First-principles data

With r2SCAN, we obtain for trigonal NiAuAgIn2 in P3m1 (ε_[11-20] = -2%, uniaxial) a calculated energy gap of 0.00 eV. With HSEsol, we obtain for trigonal Ta2TiSiC4 in P3m1 (P3m1 ordering, 10% unlike pairs) a calculated energy gap of 0.00 eV. Calculations on hexagonal Ta2Nb2VN5 in P-6m2 with HSE06 yield a calculated energy gap of 0.00 eV. Measurements on unstrained Bi2O3 (β, P-421c) find a band gap of 2.58 eV (indirect). With r2SCAN, we obtain for tetragonal β-bismuth(III) oxide (under uniaxial strain of +1% in the [110] direction, other dimensions fixed) a calculated energy gap of 2.04 eV. With MS0, we obtain for monoclinic C6H8Cl2N2Ni in P2/c (P = 6 GPa) a calculated energy gap of 1.33 eV. With BEEF-vdW, we obtain for tetragonal BaW7O9 in P4/mmm (fixed BaNb7O9 cell) a calculated energy gap of 0.00 eV. With HSE12s, we obtain for tetragonal Li2MgSnS4 in I-4 a calculated energy gap of 3.77 eV. Calculations on tetragonal In2TeS in P4/mmm with HSE06 yield a calculated energy gap of 0.00 eV. Calculations on monoclinic Sc3CoRh2Pt6 in C2/m ((001) plane strained biaxially by -3.6%, remaining dimensions unchanged) with HSE06 yield a calculated energy gap of 0.00 eV. With r2SCAN, we obtain for rhombohedral YScIn2N4 in R3m (ε_biax = +3% in the (0001) plane) a calculated energy gap of 1.32 eV. Calculations on Fe4PdPtB4 in P4/m (spins ferromagnetic) with HISS yield a calculated energy gap of 0.00 eV. Experiment gives InSe (phase not stated) a band gap of 1.26 eV. Calculations on hexagonal InSe (indium monoselenide) in P63mc with SCAN yield a calculated energy gap of 0.71 eV. With r2SCAN, we obtain for PbS2 in I4/mcm a calculated energy gap of 0.30 eV. Calculations on rhombohedral Hf3ZrS8 in R-3m with HSE06+D3 yield a calculated energy gap of 1.80 eV. Calculations on orthorhombic MgAl2Te4 in Ama2 (fixed MgGa2Te4 cell) with sX-LDA yield a calculated energy gap of 1.30 eV. In experiments on GdH3 (P-3c1), the optical gap is 2.55 eV (at an unstated temperature, by optical transmission, on a film). Calculations on GdH3 in P63/mmc (-2% biaxial strain in the (0001) plane) with PBEsol yield a calculated energy gap of 0.00 eV. Calculations on trigonal BaRuPtO6 in P-31c with r2SCAN yield a calculated energy gap of 0.00 eV. With GW (G0W0@r²SCAN), we obtain for trigonal B3Sb2As in P3m1 a calculated energy gap of 1.29 eV. With AM05, we obtain for trigonal Hf6NO in P3 a calculated energy gap of 0.00 eV. With sX-LDA, we obtain for BiAs2InSe2Te4 in Pm a calculated energy gap of 0.31 eV. With LDA, we obtain for tetragonal KLaZrSnO6 in I-4 (ε_biax = +1% in the (110) plane) a calculated energy gap of 3.45 eV. With BLYP, we obtain for LaNi4Co in Cmmm a calculated energy gap of 0.00 eV. Calculations on Ti3PtB4 in Pmmm with r2SCAN yield a calculated energy gap of 0.00 eV. With DD-r²SCANH, we obtain for monoclinic BaSeP2O8 in C2/m a calculated energy gap of 5.53 eV.